- La2Pd5Pt3Al6 (space group Pm): mBEEF (remark: doubtful: it includes the strain energy of another functional's geometry) ΔE_mix vs. R-3m LaPt4Al3 and R-3m LaPd4Al3 29.10 meV per atom
- Hg3Zn2Se5 (space group Cm), Bi substituting for Hg (site 2 of 3), 1 in 9: HSE06 hybrid DFT (remark: doubtful: it includes the strain energy of another functional's geometry) substitutional energy 1.25 eV
- RhAl8 (space group I4/mmm), (001)-oriented surface, 7.9 Å thick film: r²SCAN+SOC E_surf 1.21 J m-2
- NaRuBi2O6 (space group P21/c), (001)-oriented surface, 8.0 Å thick film: r2SCAN meta-GGA (remark: not the ground state) E_surf 0.76 J m-2
- K5LiSb2 (space group R-3m), (11-20)-oriented surface, 11.9 Å thick film: DFT (PBEsol) valence band maximum below the vacuum level 2.82 eV
- MoSi2, (001) film, about 8 Å thick, with As for the outermost Si: r2SCAN meta-GGA electron work function 4.78 eV
- Sc2Sn3Bi (space group I41/amd), germanium-on-tin substitution (next to 2 Bi, 6 Sc and 4 Sn), 1/12 substitution: DFT-LDA (remark: doubtful: it includes the strain energy of another functional's geometry) substitutional energy 0.09 eV
- La2SeF2Cl2 (space group R-3m), neutral lanthanum vacancy, 28-atom cell, μi = μi(pure element): rVV10 (remark: doubtful: the cell, or its vacuum, may be too small for this result) formation enthalpy 9.46 eV
- Mn2Fe3Pt2Ni3 (space group P4mm): MACE-MPA-0 (machine-learned potential) (remark: not the ground state) average volume per atom 13.0 Å³ per atom
- TiMo2Al8 (space group Cm), neutral Al vacancy (site 3 of 8), 33-atom cell, from the pure elements: HSE06 hybrid DFT (remark: doubtful: it includes the strain energy of another functional's geometry) formation enthalpy 1.99 eV
- Mg3Pd3Ga2 (space group Cmcm), (110)-oriented surface, 7.7 Å thick film: r²SCAN+rVV10 E_surf 1.30 J m-2
- orthorhombic magnesium silicon nitride, beryllium-on-magnesium substitution, 1/8 substitution: HSE06 hybrid DFT theoretical largest energy gap near the Fermi level 5.632 eV, theoretical E_LUMO − E_HOMO 5.632 eV; vs experiment: undoped MgSiN2 (wurtzite-type superstructure, orthorhombic, Pna21): band gap 5.6 eV (powder, X-ray absorption and emission spectroscopy)
- WSeTe (space group C2/m), isolated sheet, 2-layer stack: vdW-DF electron work function 4.78 eV
- YBiO4 (space group C2/c), (010) surface, 5.5 Å film: r²SCAN+D3(BJ) valence band maximum below the vacuum level 7.22 eV
- HgZn4S2Te3 (space group R3m): mBEEF (remark: doubtful: it includes the strain energy of another functional's geometry) E_form -0.51 eV per atom
- Zr5FePt2 (space group Pbam), (100)-oriented surface, 10.7 Å thick film: rMS-RPBEl electron work function 2.89 eV